Ho5P12Ru19 (space group P-62m) by DFT (r2SCAN) -> elastic constant C11 346 GPa, elastic constant C12 201 GPa, elastic constant C13 156 GPa, elastic constant C33 325 GPa, elastic constant C44 122 GPa
calcium manganate (CaMnO3) (space group Imma) by r2SCAN+U -> heat of formation -2.5 eV atom⁻¹ [observed: CaMnO3 (Pnma): formation enthalpy -1238 kJ/mol (powder)]
NbO(N2H6)F5·H2O (space group Pnma) by r2SCAN+rVV10 -> energy separation between the two highest valence bands 0.00 eV
Cr2Mo3V2 (space group C2/m) by DFT (r2SCAN) -> max. atomic-sphere spin moment ms 1.98 μB